Simulation summary

When CaBi$_2$Pb (P4/mmm, No. 123) (+1% strain along the [100] axis, no transverse cell relaxation) is calculated with WC, the D(E) averaged from about 0.2 eV below to about 0.2 eV above E$_F$ is 0.585 states/eV per atom and the mean Fermi velocity ⟨v$_F$⟩ is 6.792 10⁵ m/s.
When Ti$_2$W$_3$CN$_4$ (P3m1, No. 156) (-1.5% biaxial strain parallel to (0001), zero out-of-plane strain) is calculated with revPBE, the D(E) averaged from about 0.2 eV below to about 0.2 eV above E$_F$ is 0.375 states/eV per atom.
When BiTaS$_2$Se$_2$ (Cm, No. 8) (-3% uniaxial deformation along [010]) is calculated with DFT (PBE), the D(E) averaged from about 0.2 eV below to about 0.2 eV above E$_F$ is 0.312 states/eV per atom.
When WC-type tantalum carbide is calculated with DFT (PBE), the D(E) averaged from about 0.2 eV below to about 0.2 eV above E$_F$ is 0.810 states/eV per atom and the mean Fermi velocity ⟨v$_F$⟩ is 3.729 10⁵ m/s.
When fcc rhodium is calculated with AM05, the D(E) averaged from about 0.2 eV below to about 0.2 eV above E$_F$ is 1.266 states/eV per atom and the mean Fermi velocity ⟨v$_F$⟩ is 6.221 10⁵ m/s.
When NiAs-type nickel(II) telluride ((0001) plane strained biaxially by +1%) is calculated with PW91, the D(E) averaged from about 0.2 eV below to about 0.2 eV above E$_F$ is 0.610 states/eV per atom, the mean Fermi velocity ⟨v$_F$⟩ is 4.883 10⁵ m/s, the E(ε) − E(0) is 2.328 meV per atom and the mean in-plane stress σ$_∥$ (positive = tensile) is 1.652 GPa.
When CrFeCoSi (F$\bar{4}$3m, No. 216) is calculated with DFT (LDA), the D(E) averaged from about 0.2 eV below to about 0.2 eV above E$_F$ is 1.005 states/eV per atom, the mean Fermi velocity ⟨v$_F$⟩ is 1.585 10⁵ m/s, the spin polarisation of the electronic states near the Fermi level is -31.62 % and the max. atomic spin moment m$_s$ is 1.710 Bohr magnetons.
We ran SCAN on TmNi2Si2 (I4/mmm) (remark: doubtful) and found that its D(E) averaged from about 0.2 eV below to about 0.2 eV above E$_F$ is 1.198 states/eV per atom and its spin polarisation of the electronic states near the Fermi level is -46.56 %.
We ran DFT (PBEsol) on Pd$_3$Ru$_2$PtSi$_3$ (Amm2, No. 38) and found that its D(E) averaged from about 0.2 eV below to about 0.2 eV above E$_F$ is 0.546 states/eV per atom.
When MnNiP (P-62m) (-1.2% biaxial strain in the (0001) plane) is calculated with DFT (PBE), the D(E) averaged from about 0.2 eV below to about 0.2 eV above E$_F$ is 0.535 states/eV per atom, the spin polarisation of the electronic states near the Fermi level is -61.35 % and the max. atomic spin moment m$_s$ is 2.291 Bohr magnetons.
We ran DFT (PBE) on a sheet of HfVTe4 and found that its D(E) averaged from about 0.2 eV below to about 0.2 eV above E$_F$ is 0.508 states/eV per atom, its spin polarisation of the electronic states near the Fermi level is 55.47 % and its max. atomic spin moment m$_s$ is 1.442 Bohr magnetons.
We ran r²SCAN+rVV10 on In$_4$C$_2$Ge (R3m, No. 160) (P = 2 GPa) and found that its D(E) averaged from about 0.2 eV below to about 0.2 eV above E$_F$ is 0.263 states/eV per atom.
We ran optB88-vdW on 1T-CrTe2 (P-3m1) and found that its D(E) averaged from about 0.2 eV below to about 0.2 eV above E$_F$ is 0.523 states/eV per atom, its mean Fermi velocity ⟨v$_F$⟩ is 5.067 10⁵ m/s, its spin polarisation of the electronic states near the Fermi level is 41.76 % and its max. atomic spin moment m$_s$ is 2.818 Bohr magnetons.
When Ti$_4$Mo$_2$CN (P$\bar{3}$m1, No. 164) (P = 4 GPa) is calculated with DFT (PBE), the D(E) averaged from about 0.2 eV below to about 0.2 eV above E$_F$ is 0.886 states/eV per atom.
When LiInBiCl (P$\bar{6}$m2, No. 187) is calculated with DFT (PBE) (remark: doubtful), the D(E) averaged from about 0.2 eV below to about 0.2 eV above E$_F$ is 0.890 states/eV per atom.
We ran DFT (r2SCAN) on CsCl-type CoFe (+3% uniaxial deformation along [111]) and found that its D(E) averaged from about 0.2 eV below to about 0.2 eV above E$_F$ is 0.371 states/eV per atom, its mean Fermi velocity ⟨v$_F$⟩ is 6.063 10⁵ m/s, its spin polarisation of the electronic states near the Fermi level is -31.33 % and its max. atomic spin moment m$_s$ is 3.011 Bohr magnetons. Experiment gives unstrained Fe0.5Co0.5 (B2, Pm-3m) an ordered moment of 3 μB (for Fe, ordered alloy, approximate value, polarised neutron diffraction).
We ran DFT (r2SCAN) on iron(II) oxide (P4$_2$/mmc, No. 131) (remark: not the ground state) and found that its D(E) averaged from about 0.2 eV below to about 0.2 eV above E$_F$ is 0.507 states/eV per atom, its mean Fermi velocity ⟨v$_F$⟩ is 2.469 10⁵ m/s, its spin polarisation of the electronic states near the Fermi level is -68.58 % and its max. atomic spin moment m$_s$ is 3.604 Bohr magnetons. In the lab, FeO (Fm-3m) shows an ordered moment of 4.03 μB (for Fe, for the composition Fe₀.₉₉O, at 8 K, by neutron diffraction, on a powder).
When Co4SnGe (P-6m2) is calculated with DFT (LDA), the D(E) averaged from about 0.2 eV below to about 0.2 eV above E$_F$ is 1.336 states/eV per atom and the max. atomic spin moment m$_s$ is 0.000 Bohr magnetons.
We ran DFT (PBEsol) on SnCdTe$_2$ (R$\bar{3}$m, No. 166) and found that its D(E) averaged from about 0.2 eV below to about 0.2 eV above E$_F$ is 0.276 states/eV per atom and its mean Fermi velocity ⟨v$_F$⟩ is 6.375 10⁵ m/s.
We ran DFT (LDA) on cobalt monofluoride (Fm$\bar{3}$m, No. 225) (P = 10 GPa) (remark: doubtful) and found that its D(E) averaged from about 0.2 eV below to about 0.2 eV above E$_F$ is 1.819 states/eV per atom.
When Co$_2$Au$_3$In$_3$ (P3m1, No. 156) (-3% uniaxial deformation along [0001]) is calculated with r²SCAN+rVV10, the D(E) averaged from about 0.2 eV below to about 0.2 eV above E$_F$ is 0.509 states/eV per atom, the spin polarisation of the electronic states near the Fermi level is -27.38 % and the max. atomic spin moment m$_s$ is 2.057 Bohr magnetons.
We ran SCAN on SnGe (F$\bar{4}$3m, No. 216) (P = 4 GPa) (remark: doubtful) and found that its D(E) averaged from about 0.2 eV below to about 0.2 eV above E$_F$ is 0.014 states/eV per atom.
We ran DFT (PBEsol) on breithauptite (nickel antimonide) and found that its D(E) averaged from about 0.2 eV below to about 0.2 eV above E$_F$ is 0.574 states/eV per atom and its mean Fermi velocity ⟨v$_F$⟩ is 6.182 10⁵ m/s.
We ran DFT (r2SCAN) on Ta$_3$W$_2$C$_5$ (R$\bar{3}$m, No. 166) (+3% biaxial strain parallel to (0001), zero out-of-plane strain) (remark: doubtful) and found that its D(E) averaged from about 0.2 eV below to about 0.2 eV above E$_F$ is 0.365 states/eV per atom.